We ran r2SCAN meta-GGA on Cr$_{2}$TiTe$_{4}$ (space group C2/m, #12) and found that its volume is 25.4 Å³ per atom. When NaCuMnSe$_{2}$ (space group P3m1, #156) is calculated with SevenNet-0 (machine-learned potential), the volume is 21.4 Å³ per atom. We ran HSE06 hybrid DFT on Zn$_{4}$S$_{2}$TeSe (space group P222$_{1}$, #17) (2 + 2 superlattice) and found that its volume is 22.8 Å³ per atom. When Ti6TeS (space group Amm2) (1 + 1 superlattice) is calculated with PET-OMAD-S (machine-learned potential), the volume is 16.4 Å³ per atom. We ran PET-OMat-S (machine-learned potential) on Ca$_{2}$MoWO$_{8}$ (space group I$\bar{4}$, #82) (1 + 1 superlattice) and found that its volume is 13.5 Å³ per atom. When NaAgCu$_{2}$Zr$_{2}$S$_{6}$ (space group C2/m, #12) (2 + 2 superlattice) is calculated with PET-OMAD-S (machine-learned potential), the volume is 18.2 Å³ per atom. When Cr3Si-type Nb$_{3}$Sb is calculated with GGA-PBEsol, the volume is 18.0 Å³ per atom. Measurements on Nb3Sb (Pm-3n) find a volume of 18.24 Å³/atom (diffraction). When Ti3Sn (space group Pmmn) is calculated with r2SCAN meta-GGA, the volume is 17.9 Å³ per atom. We ran SevenNet-l3i5 (machine-learned potential) on CdHgOTe (space group P$\bar{4}$, #81) (2 + 2 superlattice) (remark: doubtful: it relaxed to a cell whose proportions differ from the given one's by over 8%) and found that its volume is 25.2 Å³ per atom. We ran AM05 on Nb2AsP (space group Cm) and found that its volume is 16.4 Å³ per atom. We ran GGA-PBEsol on TiO$_{2}$ (space group I4$_{1}$/amd, #141) and found that its volume is 24.2 Å³ per atom. When TiO2 (P42/mnm) is measured, the volume is 10.39 Å³/atom (300 K, diffraction). We ran HSE06 hybrid DFT on AgGa$_{3}$P$_{2}$Se$_{2}$ (space group P$\bar{4}$m2, #115) and found that its volume is 22.6 Å³ per atom. When RbKCu2C4 (space group P-4m2) (1 + 1 superlattice) is calculated with DFT-LDA (remark: doubtful: it relaxed to a cell whose proportions differ from the given one's by over 8%), the volume is 21.2 Å³ per atom. When CdPbP$_{2}$ (space group I$\bar{4}$2d, #122) is calculated with PET-MAD-S 1.6 (machine-learned potential), the volume is 27.0 Å³ per atom. When MgCdTe$_{2}$ (space group P$\bar{3}$m1, #164) (3 + 3 superlattice) is calculated with HSE06 hybrid DFT, the volume is 27.3 Å³ per atom. We ran GGA-PBEsol on BaPbTi2S6 (space group P4/mmm) (2 + 2 superlattice) and found that its volume is 21.2 Å³ per atom. When BaMgCoGa$_{2}$ (space group P4/mmm, #123) is calculated with MACE-MPA-0 (machine-learned potential), the volume is 22.5 Å³ per atom. When CdHgMg$_{4}$S$_{2}$Te$_{3}$Se (space group Cm, #8) (2 + 2 superlattice) is calculated with HSE06 hybrid DFT, the volume is 29.2 Å³ per atom. When SnSeS (space group P3m1, #156) (3 + 3 superlattice) is calculated with DFT-LDA, the volume is 23.2 Å³ per atom. We ran MACE-MPA-0 (machine-learned potential) on AgCuAuI$_{4}$ (space group I$\bar{4}$, #82) and found that its volume is 35.9 Å³ per atom. When NiAgIn$_{4}$ (space group P4/nbm, #125) (1 + 1 superlattice) is calculated with AM05, the volume is 19.8 Å³ per atom. When Pd$_{6}$SeS (space group Amm2, #38) (1 + 1 superlattice) is calculated with PET-MAD-S 1.6 (machine-learned potential), the volume is 16.3 Å³ per atom. When Cs$_{2}$AgF$_{5}$ (space group P4/mmm, #123) is calculated with GGA-PBEsol, the volume is 21.8 Å³ per atom. We ran rev-vdW-DF2 on tetragonal BiOBr and found that its volume is 21.2 Å³ per atom. As measured, it has a volume of 20.64 Å³/atom (diffraction).